crystal & symmetry & system & theory & result & experimental value \\
\hline
willemite-II Si$_3$N$_4$ & - & gallium on the silicon site, 1 in every 12 substituted & MACE-MPA-0 (machine-learned potential) & substitution energy E$_{sub}$ 2.54 eV & - \\
Li$_2$ZrTeO$_6$ & R3 & neutral vacant lithium site (site 1 of 2), relative to the pure elements, supercell of 40 atoms & MACE-MPA-0 (machine-learned potential) & formation enthalpy 3.79 eV & - \\
InGaN$_2$(11$\bar{2}$0) & R3m & slab thickness = 6.8 Å & HSE06@PBE & theoretical direct band gap 1.769 eV & In0.5Ga0.5N (alloy, wurtzite, P63mc): band gap = 1.75 eV (film, 295 K, optical absorption) \\
ReCrO6 & - & sheet & RPBE & density of electronic states g(E) within roughly 0.4 eV on either side of the Fermi level 0.220 states/eV per atom; spin polarization P close to the Fermi level 15.49 %; largest atomic spin magnetic moment 0.255 μ_B & - \\